Computed values

- HfRuI₂Br₄ [C2/m]: LDA ΔH_f -1.2 eV per atom
- Li₂Mg₂AlGaO₆ [C2]: PBEsol (remark: doubtful) orientationally averaged effective hole mass (harmonic average) 1.215 m_e
- LiNa2CuO2 [I4/mmm]: PBEsol calculated band gap 1.7 eV
- rhombohedral LaCuO₃, uniaxial strain ε = +1.2% along [11-20]: r2SCAN V/N 11 Å^3/atom; vs measured: unstrained LaCuO3 (R-3c): volume 11.54 Å³/atom (diffraction)
- W4Ti2C3Si3 [P3m1]: r2SCAN ΔH_f -0.2 eV per atom
- InGaSb2 [P-4m2]: r2SCAN (remark: without LO-TO splitting) highest optical phonon frequency at Γ 211 cm^-1
- In₃Al₂P₂As₃ [Imm2], +1.5% shear deformation between [100] and [001]: PBEsol lowest q = 0 optical phonon frequency ν_opt (minus sign if imaginary) 44.35 cm^-1
- K₂SnZn₂Te₄ [C2/m]: PBEsol (remark: doubtful) ε_s 21
- Li₂RaPbSe₄ [I-42m], same cell size and shape as Li₂RaGeSe₄: PBEsol (remark: doubtful) direction-averaged optical dielectric constant 7.766, direction-averaged n(0) 2.787
- L12 CrNi₃ [Pm-3m], +2% [001] uniaxial strain, lateral dimensions fixed: PBEsol calculated band gap 0.0 eV
- Ni₅In [Cmmm]: PBEsol net spin moment 0.2 μB per atom
- YInO₃ [Pnma], +0.8% isotropic strain within the (010) plane: r2SCAN V/N 13 Å^3/atom; vs measured: unstrained YInO3 (P63cm): volume 13.86 Å³/atom (diffraction)
- Ti₂Nb₂CN₃ [Imm2]: PBEsol lowest q = 0 optical phonon frequency ν_opt (minus sign if imaginary) 185.5 cm^-1, electron-phonon mass enhancement parameter λ 0.935, electronic mean free path ℓ at room temperature 3.135 nm
- LiZrAsO5 [C2/c]: r2SCAN+rVV10 calculated min. direct gap 4.404 eV
- Be2SSe [P-4m2], -1% biaxial strain in the (100) plane: r2SCAN c 4.967 Å, crystal density 3.440 g/cm^3, mean nearest-neighbour distance 2.141 Å, smallest first-neighbour distance of selenium 2.197 Å, maximum first-shell Se–neighbour separation r_max 2.208 Å, lattice strain Δd/d_0 of the (100) planes 0.482 %
- ZrIrCoAl [F-43m]: r2SCAN near-Fermi-level density of states (DOS, window half-width ≈ 0.2 eV) 0.264 states/eV per atom, mean Fermi velocity ⟨v_F⟩ 4.892 10⁵ m/s, spin polarization around the Fermi energy 99.90 %, G_VRH 85.35 GPa, isotropic Young's modulus in the Voigt–Reuss–Hill (VRH) scheme 222.3 GPa, C11 273.8 GPa